First-principles data

zinc blende ZnO with Be on 41.7% of the cation sites, stress-free, one quasi-random Zn28Be20O48 cell by DFT (r2SCAN) (remark: not checked against measurements) -> a 4.231 angstrom
K3Hg11 [Immm], axes a < b < c by DFT (r2SCAN) -> lattice constant a 5.194 angstrom, unit-cell edge length b 10.621 angstrom, unit cell dimension c 14.995 angstrom; vs observed: a = 5.122, b = 10.063, c = 14.782 Å (diffraction, on the paper's own axes)
Er-substituted polar orthorhombic ZrO₂ with Er on 6.25% of cation sites and 1.56% of the O sites vacant to compensate it, (001) film, -2% biaxial strain, one Zr₃₀Er₂O₆₃ SQS by DFT (r2SCAN) (remark: not checked against measurements) -> a 5.189 angstrom, unit-cell edge b 4.985 angstrom, c-axis length 5.192 angstrom
B3-type AlN with Gd at 41.7% cation-site occupancy, σ = 0, single SQS configuration, Al₂₈Gd₂₀N₄₈ by r²SCAN+rVV10 (remark: not checked against measurements) -> a 4.738 angstrom